DFT results

With GGA-PBEsol, we obtain for Cu₂CdSiSSe₃ (Cm) a volume of 21 Å³ per atom.
With DFT-LDA, we obtain for Ni₂Al (I4/mmm) (in the unit cell of Pt₂Al) a density of states within about 0.2 eV of the Fermi level of 0.726 states/eV per atom and a mean Fermi velocity of 3.780 10⁵ m/s.
Calculations on Ga₄Sn₃GeSe₄ (Cm) with SevenNet-l3i5 (machine-learned potential) (remark: doubtful: it includes the strain energy of another functional's geometry) yield an energy of formation of -0.3 eV per atom.
With HSE, we obtain for Mg₂SSe (I4₁/amd) (under an applied pressure of 2 GPa) a calculated smallest direct gap of 3.266 eV.
Calculations on Sr₂Ag₂PSb (Amm2) with HSE12s (remark: doubtful) yield a calculated band gap of 0.3 eV.
Calculations on CdZn6Te7 (R3m) with GGA-PBEsol (remark: doubtful) yield a mean electronic relative permittivity of 9.126, a mean lattice thermal conductivity at 300 K of 7.225 W/(m K), a lattice thermal conductivity across the c axis at 300 K of 7.905 W/(m K), a lattice thermal conductivity along the c axis at 300 K of 5.865 W/(m K), a mean lattice thermal conductivity at 300 K with a single isotope of each element of 7.443 W/(m K) and a long-wavelength refractive index (mean over directions) of 3.021.
Calculations on Y2Fe2Ga (Immm) with PBEsol+SOC yield a density of states within about 0.2 eV of the Fermi level of 1.135 states/eV per atom, a largest spin moment on one atom of 1.542 μB and a largest orbital moment on one atom, in size of 0.061 μB.
Calculations on Al2AsSb (I-42d) (+1.2% biaxial strain in the (001) plane) with HSE yield a calculated band gap of 1.7 eV.
With PET-MAD-S 1.6 (machine-learned potential), we obtain for PbCdSe2 (P4/nmm) (remark: without LO-TO splitting) a top optical phonon of 174 cm⁻¹.
With B3PW91, we obtain for Ba2PtH4 (I4/mmm) (on the lattice of Sr2PtH4) a calculated band gap of 2.9 eV.
Calculations on Au₂Ga₂Te₃Se (C2) with PET-OMat-S (machine-learned potential) yield an energy of formation of -0.3 eV per atom.
With WC, we obtain for Ga2CS (I-42d) a calculated smallest direct gap of 1.699 eV.
With optB88-vdW, we obtain for Ca₂Cd₃Se₄Te (Cm) (+1.5% uniaxial deformation along [100]) a volume of 26 Å³ per atom.
With MACE-MPA-0 (machine-learned potential), we obtain for Sr₂Fe₂OS₂Cl₂ (I4/mmm) (-2% uniaxial deformation along [001]) a lowest optical phonon at the zone centre (negative if imaginary) of -76.51 cm⁻¹.
Calculations on In₂Te₅ (diindium pentatelluride) (I4/m) with PET-OMAD-S (machine-learned potential) yield a shear modulus (Hill average) of 15.86 GPa, a Young's modulus (Hill average) of 38.50 GPa, an elastic constant C11 of 42.59 GPa, an elastic constant C12 of 7.90 GPa, an elastic constant C13 of 12.39 GPa and an elastic constant C33 of 53.21 GPa.
Calculations on CdI₂Cl (C2) with HSE yield a transverse speed of sound in a polycrystal of 0.703 km/s and an elastic Debye temperature of 64.62 K.
Calculations on InGaAlBSb₄ (Pm) with r²SCAN yield a calculated band gap of 0.0 eV.
Calculations on CaGeO (P4/nmm) with SCAN yield a volume of 17 Å³ per atom.
Calculations on Pt₃IrSi₂ (P4̄m2) with HSE12s yield a lowest optical phonon at the zone centre (negative if imaginary) of 96.19 cm⁻¹.
With Stillinger-Weber (force field), we obtain for Cd4Zn2Se5Te (P3m1) (at 1 GPa) a lowest optical phonon at the zone centre (negative if imaginary) of 31.42 cm⁻¹.
With r²SCAN, we obtain for InBi (indium monobismuthide) (P4/nmm) (remark: doubtful: it relaxed to a cell whose proportions differ from the given one's by over 8%) a volume of 32 Å³ per atom. As measured, it has a volume of 29.88 Å³/atom (diffraction).
Calculations on half-Heusler TiRhSb with DFT-LDA (remark: without LO-TO splitting) yield a top optical phonon of 239 cm⁻¹.
Calculations on Cd5S3Te2 (I-4m2) (-2.25% uniaxial strain along [001], other dimensions held) with Stillinger-Weber (force field) yield an energy relative to the unstrained cell of 3.915 meV/atom and a uniaxial stress, positive in tension of -2.001 GPa.
Calculations on Ba₂SrWO₆ (I4/m) with PET-OMAD-S (machine-learned potential) yield a volume of 16 Å³ per atom.
Calculations on CaCu₂GaSi (I4mm) (in the unit cell of CaRh₂GaSi) with GGA-PBEsol yield a density of states within about 0.2 eV of the Fermi level of 0.421 states/eV per atom, a Drude plasma energy (mean over directions) of 6.102 eV, a Drude plasma energy (in the basal plane) of 5.627 eV, a Drude plasma energy (along c) of 6.954 eV, a resistivity times mean free path, ρλ (mean over directions) of 10.50 10⁻¹⁶ Ω m² and a resistivity times mean free path, ρλ (in the basal plane) of 11.18 10⁻¹⁶ Ω m².
Calculations on CuAgMnSiTe₄ (I4̄) with PET-OMat-S (machine-learned potential) yield a lowest optical phonon at the zone centre (negative if imaginary) of 42.22 cm⁻¹.
Calculations on HfZr₂ (P6/mmm) ((0001)-plane biaxial strain: -1.5%) with HSE (remark: without LO-TO splitting) yield a top optical phonon of 159 cm⁻¹.
Calculations on full-Heusler MnRu₂Sb with HISS yield a volume of 15 Å³ per atom.
Calculations on In₂SnS (I4̄2d) ((001)-plane biaxial strain: -1.5%) with PET-OMat-S (machine-learned potential) yield an energy relative to the unstrained cell of 2.068 meV/atom and a mean in-plane stress, positive in tension of -0.694 GPa.
Calculations on Ru₃Mo₃N₄ (P4mm) with HSE (remark: doubtful) yield an energy of formation of 0.2 eV per atom.
Calculations on CdMnSe₂ (Pmm2) with r2SCAN+rVV10 (remark: not the ground state) yield an energy of formation of -0.8 eV per atom.
With GGA-PBEsol, we obtain for InAl₃P₃Sb (P3m1) an energy of formation of -0.3 eV per atom.